| Compound | Space group | System | Method | Remark | Result | experiment |
|---|---|---|---|---|---|---|
| Ag<sub>2</sub>LaPtGa intermetallic | I4mm | - | PET-MAD-S 1.6 (machine-learned potential) | - | bulk modulus 94 GPa | - |
| Ag<sub>4</sub>CuAu<sub>3</sub>Bi<sub>4</sub> intermetallic | I-42m | on the lattice of Ag4CuAu3Sb4 | hybrid DFT (HSE06) | - | calculated E<sub>g</sub> 0.00 eV | - |
| YbWF6 | Fm-3m | - | r2SCAN+SOC | - | volume 18.7 Å³ per atom | - |
| 4H(a)-Se<sub>2</sub>Ta | - | -3% biaxial strain in the (0001) plane | mBEEF | - | average DOS within approximately ±0.4 eV of the Fermi level 0.615 states/eV per atom | - |
| Ca2Li2SeTeF2 | P4mm | - | HISS | - | calculated minimum vertical band gap 3.490 eV; hole conductivity effective mass (directional harmonic mean) 0.568 m₀; Hill shear modulus 28.72 GPa; Hill-averaged Young's modulus 72.41 GPa; elastic constant C<sub>11</sub> 107.7 GPa; elastic constant C<sub>12</sub> 17.72 GPa | - |
| niobium antimonide NbSb<sub>4</sub> | C2/c | - | DFT (r2SCAN) | - | volume 28.3 Å³ per atom | - |
| rock-salt GaN | Fm-3m | -2% biaxial strain in the (111) plane | DFT (r2SCAN) | - | volume 9.1 Å³ per atom | unstrained GaN (P63mc): volume 11.52 Å³/atom (diffraction) |
| silver lithium cadmium oxide AgLiCdO<sub>2</sub> | P3m1 | on the lattice of NaLiCdO2 | MS-PBEl | - | average DOS within approximately ±0.2 eV of the Fermi level 0.483 states/eV per atom | - |
| magnesium cadmium zinc sulfide MgCd<sub>3</sub>Zn<sub>3</sub>S<sub>7</sub> | R3m | - | DFT (PBEsol) | - | hole conductivity effective mass (directional harmonic mean) 0.424 m₀; Hill shear modulus 22.43 GPa; Hill-averaged Young's modulus 60.44 GPa; elastic constant C<sub>11</sub> 99.62 GPa; elastic constant C<sub>12</sub> 48.02 GPa | - |
| Na2CaGeCl6 | R3 | at 1 GPa | DFT-LDA | - | volume 23.2 Å³ per atom | - |
| Sb2Se3 | Fdd2 | - | SevenNet-0 (machine-learned potential) | doubtful: it relaxed to a cell whose proportions differ from the given one's by over 8% | formation energy per atom -0.20 eV atom⁻¹ | Sb2Se3 (Pnma): formation enthalpy -128 kJ/mol, or -0.265 eV per atom (at 298.15 K, by direct synthesis calorimetry) |
| CdCu<sub>2</sub>Se<sub>4</sub>Si | Pmn2<sub>1</sub> | +3% uniaxial strain along [010], other dimensions held | DFT (PBEsol) | - | lowest Γ-point phonon frequency excluding acoustic modes (imaginary reported as negative) 41.35 cm-1 | - |
| HgF2 | Pnma | +2% uniaxial strain along [100] | PET-OMAD-S+D3(BJ) (machine-learned potential) | without LO-TO splitting | ω<sub>max</sub>(Γ) 378 cm-1 | - |
| calcium strontium gallium silicide CaSrGaSi | Amm2 | - | SCAN | doubtful | avg. Fermi velocity v<sub>F</sub> 4.077 10⁵ m/s | - |
| Ag<sub>2</sub>AsCs<sub>4</sub>P | Amm2 | - | rev-vdW-DF2 | - | volume 36.1 Å³ per atom | - |
| Ti2NbCu | Fm-3m | - | hybrid DFT (HSE06) | - | average DOS within approximately ±0.2 eV of the Fermi level 0.786 states/eV per atom; avg. Fermi velocity v<sub>F</sub> 3.032 10⁵ m/s; Hill shear modulus 57.77 GPa; Hill-averaged Young's modulus 152.5 GPa; elastic constant C<sub>11</sub> 210.5 GPa; elastic constant C<sub>12</sub> 106.0 GPa | - |
| GeNbSiV | Pmm2 | on the lattice of TiNbSiGe | AM05 | - | average DOS within approximately ±0.2 eV of the Fermi level 0.724 states/eV per atom; avg. Fermi velocity v<sub>F</sub> 4.500 10⁵ m/s | - |
| GeMg<sub>2</sub>O<sub>4</sub> | P-3m1 | - | r2SCAN+D3(BJ)-ATM | - | hole conductivity effective mass (directional harmonic mean) 8.749 m₀ | - |
| Ti<sub>8</sub>Ni<sub>2</sub>AgPd intermetallic | I4/mmm | - | BEEF-vdW | - | volume 15.8 Å³ per atom | - |
| O<sub>8</sub>SbScV<sub>2</sub> | P2 | - | DFT (r2SCAN) | - | volume 19.2 Å³ per atom | - |
| PtRu | R-3m | - | DFT (r2SCAN) | - | average DOS within approximately ±0.2 eV of the Fermi level 1.341 states/eV per atom; avg. Fermi velocity v<sub>F</sub> 4.528 10⁵ m/s; Drude plasma energy ħω_p averaged over directions 8.263 eV; ħω_p,ab 8.158 eV; ω<sub>p</sub> ∥ c 8.468 eV; directionally averaged resistivity–mean free path product 4.139 10⁻¹⁶ Ω m² | - |
| AlAs<sub>3</sub>In<sub>3</sub>Sb | Pm | - | DFT (PBEsol) | without LO-TO splitting | ω<sub>max</sub>(Γ) 322 cm-1 | - |
| V4TiO8 | C2/m | - | DFT (r2SCAN) | not the ground state | net magnetization 0.62 μ_B/atom | - |
| AsHg<sub>3</sub>P<sub>3</sub>Sb<sub>2</sub> | P31m | - | r2SCAN+D3(BJ) | - | volume 27.8 Å³ per atom | - |
| scandium palladium aluminum silicide Sc<sub>3</sub>Pd<sub>2</sub>Al<sub>3</sub>Si | P-62m | - | DFT (PBEsol) | - | calculated E<sub>g</sub> 0.00 eV | - |
| La<sub>2</sub>PdGa intermetallic | Amm2 | - | vdW-DF-cx | doubtful: it includes the strain energy of another functional's geometry | formation energy per atom -0.65 eV atom⁻¹ | - |
| calcium gold phosphide Ca<sub>2</sub>AuP | R3m | - | optB88-vdW | doubtful: the gap is so narrow that the bands may be inverted | CBM effective mass 0.49 m₀ | - |
| AsGa<sub>2</sub>PS<sub>6</sub>Se<sub>2</sub> | P1 | - | DFT (r2SCAN) | - | average distance from P to its 4 nearest neighbors 2.096 Å | - |
| SrB2SiO6 | R-3 | - | MACE-MPA-0 (machine-learned potential) | - | elastic constant C<sub>44</sub> 43.83 GPa; Poisson's ratio from the Hill-averaged bulk and shear moduli 0.281; polycrystalline longitudinal sound velocity 7.744 km/s; polycrystalline shear wave velocity 4.270 km/s; Debye temperature Θ<sub>D</sub> from the average sound velocity 649.0 K | - |
| C<sub>2</sub>SiSnY<sub>6</sub> | Fm-3m | - | hybrid DFT (HSE06) | - | volume 22.6 Å³ per atom | - |
| Rh5Co | P4/mmm | at 6 GPa | BLYP+SOC | - | net magnetization 0.00 μ_B/atom | - |
| InO<sub>8</sub>Rh<sub>2</sub>ScZn<sub>2</sub> | C2/m | - | r2SCAN+rVV10 | - | calculated E<sub>g</sub> 1.12 eV | - |